Computed values

Hf4AlC2Te (11-20) surface [P-6m2], d_slab = 5.0 Å / r²SCAN / DOS near E_F (about ±0.2 eV): 0.611 states/eV per atom
Sc3AlO6 [R-3], O-site Br (Br_O) (site 2 of 2), 1/24 substitution / optB88-vdW / total magnetization of the cell: 0.999 Bohr magnetons / highest spin moment of any atom: 0.276 Bohr magnetons
Pt5Se7Te3 [P1] / r²SCAN+D3(BJ) / lattice parameter along the a axis: 3.835 Å / unit-cell edge length b: 6.426 Å / lattice parameter c: 14.25 Å
CsAgSe4 [P2_12_12_1] / r²SCAN / lattice parameter along the a axis: 5.855 Å / unit-cell edge length b: 9.259 Å / lattice parameter c: 14.10 Å [experiment: a = 5.855, b = 9.09, c = 13.885 Å (diffraction, on the paper's own axes)]
Zr6IrSn2 [P-62m] / r²SCAN / DOS near E_F (about ±0.4 eV): 0.929 states/eV per atom
pyrite-type PdN2 [Pa-3], As substituting for Pd, 1 in 16 / r²SCAN / lattice parameter along the a axis: 4.987 Å / doped-site bond distance d_avg, averaged over the 6 nearest neighbours: 2.216 Å / relative variation of the volume per atom: -1.723 %
Pd2InPb3 [Fmm2] / GGA-PBEsol / polycrystalline longitudinal elastic wave velocity v_l: 3.151 km/s / transverse sound velocity v_t of the polycrystalline aggregate: 1.517 km/s / Debye characteristic temperature from elastic data: 180.9 K
alpha-germanium selenide [Pnma] / optB86b-vdW / calculated largest gap near E_F: 0.867 eV / calculated gap between the highest occupied and lowest unoccupied levels: 0.867 eV [experiment: band gap = 1.14 eV (orthorhombic, single crystal)]